According to HSE06, the (110) surface of LaPtAs in I41md (5.9 Å film) has a calculated lowest direct bandgap of 0.745 eV.
At the r2SCAN level, the (010) facet of Ag2GeHgSeTe3 in Cm (4.4 Å thin film) shows a calculated lowest direct bandgap of 1.768 eV.
According to PBEsol, the (110) facet of BeCl3Tl in C2/m (6.8 Å thin film) has a calculated lowest direct bandgap of 4.456 eV.
According to HSE06, the (100) facet of HfO6ScTa in P4_2nm (9.6 Å thin film) has a calculated lowest direct bandgap of 5.336 eV.
At the HSE06 level, Sr2ZnPAs in Cmc21 shows a calculated lowest direct bandgap of 1.318 eV and a hole eff. mass (directional harmonic avg.) of 0.347 m_e.
At the HSE06 level, the (110) surface of SrCaO2 in P4/mmm (7.4 Å film) shows a calculated lowest direct bandgap of 3.572 eV.
According to N12-SX, HLa2LiO3 in Immm has a calculated lowest direct bandgap of 4.117 eV.
At the PBEsol level, the (110) facet of zinc-blende beryllium polonide (12.3 Å thin film) shows a calculated lowest direct bandgap of 1.737 eV.
According to HSE12, Al4As3InSb2 in Cm has a calculated lowest direct bandgap of 2.000 eV and a hole eff. mass (directional harmonic avg.) of 0.223 m_e.
At the HSE06 level, GeSi3 in I-42d shows a calculated lowest direct bandgap of 1.189 eV.
At the HSE06 level, the (10-10) facet of CsIBr2 (cesium dibromoiodide) in R-3m (7.4 Å thin film) shows a calculated lowest direct bandgap of 2.967 eV.
According to PBEsol, LiNaTe in Pnma has a calculated lowest direct bandgap of 2.330 eV.
According to HISS+SOC, a sheet of Hf2S3Te in C2/m (4 layers) has a calculated lowest direct bandgap of 0.830 eV.
At the sX-LDA level, Al2B2GaN5 in Imm2 shows a calculated lowest direct bandgap of 3.849 eV.
According to HSE06, the (010) surface of Mg2CdHgSe4 in Cm (10.7 Å film) has a calculated lowest direct bandgap of 2.448 eV.
According to LDA, the (10-10) facet of Cd3S2Te in P6_3mc (3.7 Å thin film) has a calculated lowest direct bandgap of 1.380 eV.
According to HISS, the (001) facet of NaO4S in P-1 (11.5 Å thin film) has a calculated lowest direct bandgap of 7.981 eV.
According to HSE06, the (110) facet of AgBaBiSr in F-43m (11.5 Å thin film) has a calculated lowest direct bandgap of 0.511 eV.
According to r2SCAN, the (010) facet of Cd5S2Se2Te in Cm (6.4 Å thin film) has a calculated lowest direct bandgap of 1.985 eV.
According to HSE12, the (110) facet of m-hafnium oxide (10.8 Å thin film) has a calculated lowest direct bandgap of 5.704 eV. When bulk HfO2 (monoclinic, P21/c) is measured, the smallest direct gap is 5.61 eV (powder, 300 K, diffuse reflectance).
At the PBE0@PBE level, vacancy-ordered double perovskite cesium hexabromostannate shows a calculated lowest direct bandgap of 3.233 eV.
According to HSE06, the (0001) facet of BeO (beryllium oxide) in P6_3/m (4.1 Å thin film) has a calculated lowest direct bandgap of 6.958 eV. In experiments on bulk BeO (wurtzite, P63mc), the band gap is 10.6 eV.
At the HSE06 level, the (010) surface of BiSb3Se6 in P21/m (8.0 Å film) shows a calculated lowest direct bandgap of 1.695 eV.
At the r2SCAN level, the (100) facet of AlGaSe4Sr in P4/nbm (7.7 Å thin film) shows a calculated lowest direct bandgap of 2.940 eV.
According to HSE06, the (100) facet of HfGeO4 (hafnium germanate) in P4/nbm (7.6 Å thin film) has a calculated lowest direct bandgap of 5.465 eV.
At the HSE06 level, the (11-20) facet of MgPb2S5Sn2 in R3m (6.0 Å thin film) shows a calculated lowest direct bandgap of 1.101 eV.
At the HSE06 level, BiO3Sc in P2_1/c shows a calculated lowest direct bandgap of 4.048 eV.
At the HSE06 level, ilmenite-type zinc metastannate shows a calculated lowest direct bandgap of 3.495 eV. In experiments on ZnSnO3 (R-3), the optical gap is 3.7 eV (at an unstated temperature, by optical absorption).
According to TASK, an atomically thin sheet of Hf2Se6Sn in P-31m (1L nanosheet) has a calculated lowest direct bandgap of 1.544 eV.
According to r²SCAN+D3(BJ)-ATM, the (001) surface of TaIrO4 in C2/m (12.7 Å film) has a calculated lowest direct bandgap of 0.594 eV.
At the optB86b-vdW level, an atomically thin sheet of O4PtSn in C2/m (1L nanosheet) shows a calculated lowest direct bandgap of 2.126 eV.
At the HISS level, the (010) facet of Cl3Li2Tl in Immm (10.2 Å thin film) shows a calculated lowest direct bandgap of 5.461 eV.